TiTaGe₂Si₂ [C2, #5] by DFT (PBE) -> lattice parameter a 4.932 Å, b 8.520 Å, lattice constant c 5.017 Å, ρ_calc 7.767 g/cm3, ⟨dNN⟩ 2.596 Å, angle between the a and c axes of the conventional cell 119.2 degrees
MoReS₃Se [Pmm2, #25], -0.8% [010] uniaxial strain by rev-vdW-DF2 -> lattice parameter a 3.164 Å, b 12.40 Å, lattice constant c 5.535 Å, ρ_calc 6.995 g/cm3, ⟨dNN⟩ 2.422 Å, d_min(Mo–first shell) 2.395 Å
Ta3Nb3CN5 [Cm], +1.6% biaxial strain in the (001) plane by DFT (PBEsol) -> lattice parameter a 12.32 Å, b 3.022 Å, lattice constant c 7.475 Å, ρ_calc 11.64 g/cm3, ⟨dNN⟩ 2.183 Å, d_min(N–first shell) 2.165 Å
Ge₂STe [Pm, #6] by DFT (PBEsol) -> lattice parameter a 4.175 Å, b 3.963 Å, lattice constant c 5.819 Å, ρ_calc 5.270 g/cm3, ⟨dNN⟩ 2.559 Å, angle between the a and c axes of the conventional cell 93.67 degrees
BaNi₂AsSb [I4mm, #107], +4.5% [001] uniaxial strain by DFT (PBEsol) -> lattice parameter a 4.208 Å, lattice constant c 12.01 Å, ρ_calc 7.049 g/cm3, ⟨dNN⟩ 2.592 Å, d_min(Ni–first shell) 2.335 Å, longest Ni–X distance (X = first-shell neighbor) 2.497 Å
TaSbO₅ [Pm, #6] by DFT-LDA -> lattice parameter a 3.837 Å, b 3.813 Å, lattice constant c 6.692 Å, ρ_calc 6.708 g/cm3, ⟨dNN⟩ 1.913 Å, angle between the a and c axes of the conventional cell 104.6 degrees
BaCaGa₄O₈ [Imm2, #44], ε_biax = +2% in the (001) plane by DFT (PBEsol) -> lattice parameter a 8.358 Å, b 9.341 Å, lattice constant c 5.079 Å, ρ_calc 4.894 g/cm3, ⟨dNN⟩ 1.952 Å, d_min(Ga–first shell) 1.852 Å [lab value: BaCaGa4O8 (Imm2): a = 8.254, b = 9.208, c = 5.161 Å (293 K, diffraction, on the paper's own axes)]
KAs4O6Cl [P6/mmm] by DFT (PBE) -> lattice parameter a 5.338 Å, lattice constant c 9.218 Å, ρ_calc 3.432 g/cm3, ⟨dNN⟩ 2.097 Å [lab value: a = 5.252, c = 8.88 Å (X-ray diffraction)]